DFT results

C15 Co$_2$Zr (Fd$\bar{3}$m) by r²SCAN+D4 -> a-axis length 6.930 Å [observed: a = 6.929 Å (C15)]
green phase BaTm2CuO5 by r²SCANh -> a-axis length 11.979 Å, unit-cell parameter b 5.582 Å, c-axis lattice parameter 7.029 Å [observed: a = 12.101, b = 5.628, c = 7.079 Å (diffraction, on the paper's own axes)]
sinoite (disilicon dinitride oxide) by GGA-PBE -> a-axis length 8.962 Å, unit-cell parameter b 5.549 Å, c-axis lattice parameter 4.896 Å [observed: a = 8.871, b = 5.491, c = 4.85 Å (diffraction, on the paper's own axes)]
L12 Rh$_3$Zr by r²SCAN0 -> a-axis length 3.898 Å [observed: a = 3.921 Å (Cu3Au type)]
orthorhombic lead bromide by SCAN -> a-axis length 8.114 Å, unit-cell parameter b 4.713 Å, c-axis lattice parameter 9.746 Å [observed: a = 8.059, b = 4.732, c = 9.54 Å (diffraction, on the paper's own axes)]
Fe$_2$YbO$_4$ (R$\bar{3}$m) by r²SCAN -> a-axis length 3.439 Å, c-axis lattice parameter 24.972 Å [observed: a = 3.45 Å]
thortveitite-type Mn2P2O7 (C2/m) by revPBE -> a-axis length 6.798 Å, unit-cell parameter b 8.718 Å, c-axis lattice parameter 4.645 Å, crystallographic angle β 103.66 ° [observed: a = 6.62, b = 8.578, c = 4.538 Å (powder, 296 K, X-ray diffraction, on the paper's own axes)]
fluorite europium(II) fluoride by PBE0 -> a-axis length 5.856 Å [observed: a = 5.84 Å (fluorite, nearest to 1:2 stoichiometry obtained, may contain some trifluoride)]
Cd$_{12}$Ge$_{17}$B$_8$O$_{58}$ (P$\bar{4}$) by r²SCAN+D4 -> a-axis length 14.926 Å, c-axis lattice parameter 4.693 Å [observed: a = 14.928, c = 4.697 Å (293 K, diffraction)]
CaC$_2$ (calcium carbide) (I4/mmm) by PBE0 -> a-axis length 3.878 Å, c-axis lattice parameter 6.384 Å [observed: a = 3.89, c = 6.38 Å]
monoclinic copper germanium sulfide (Cc) by vdW-DF-cx -> a-axis length 6.409 Å, unit-cell parameter b 11.184 Å, c-axis lattice parameter 6.443 Å, crystallographic angle β 109.06 ° [observed: a = 5.3 Å (on the paper's own axes)]
Hg$_6$Cs$_2$S$_7$ (P4$_2$nm) by optB86b-vdW -> a-axis length 14.077 Å, c-axis lattice parameter 4.191 Å [observed: a = 14.063, c = 4.189 Å (tetragonal, 215 K)]
AuSrSi$_3$ (I4mm) by r²SCANh -> a-axis length 4.404 Å, c-axis lattice parameter 9.964 Å [observed: a = 4.409, c = 9.947 Å]
cubic Laves phase Fe$_2$Lu by r²SCAN -> a-axis length 7.214 Å [observed: a = 7.218 Å (MgCu2 type)]
bcc iron (Im$\bar{3}$m) by r²SCAN+D4 -> a-axis length 2.860 Å [observed: a = 2.86 Å (bcc, 298 K)]
RbCuZrSe3 (Cmcm) by B3LYP -> a-axis length 3.993 Å, unit-cell parameter b 15.695 Å, c-axis lattice parameter 10.413 Å [observed: a = 3.895 Å (single crystal, 293 K, single-crystal X-ray diffraction, on the paper's own axes)]
hcp yttrium (P6$_3$/mmc) by PBE0 -> a-axis length 3.652 Å, c-axis lattice parameter 5.881 Å [observed: a = 3.648 Å (α, powder, minor phase in V-Ti-Cr-Fe alloy, XRD Rietveld refinement)]
Zn$_2$SiO$_4$ (zinc silicate) (R$\bar{3}$) by SCAN -> a-axis length 13.921 Å, c-axis lattice parameter 9.270 Å [observed: a = 13.92, c = 9.33 Å (R-3)]
ilmenite NiTiO3 (R-3) by r²SCAN -> a-axis length 5.025 Å, c-axis lattice parameter 13.726 Å [observed: a = 5.05, c = 13.85 Å (E2_2)]
rock-salt thulium arsenide (Fm$\bar{3}$m) by B3LYP -> a-axis length 5.791 Å [observed: a = 5.711 Å (diffraction)]
rock-salt dysprosium arsenide by revTPSS -> a-axis length 5.764 Å [observed: a = 5.794 Å (NaCl type)]
MAX-phase Ti$_2$GeC by LAK -> a-axis length 3.103 Å, c-axis lattice parameter 13.009 Å [observed: a = 3.079 Å (powder)]
NbTbBa$_2$O$_6$ (I4/m) by B3LYP -> a-axis length 6.023 Å, c-axis lattice parameter 8.577 Å [observed: a = 5.984, c = 8.482 Å (diffraction)]
wurtz-stannite GaCd$_2$AgS$_4$ by vdW-DF-cx -> a-axis length 8.112 Å, unit-cell parameter b 6.891 Å, c-axis lattice parameter 6.605 Å [observed: a = 8.139, b = 6.939, c = 6.601 Å (on the paper's own axes)]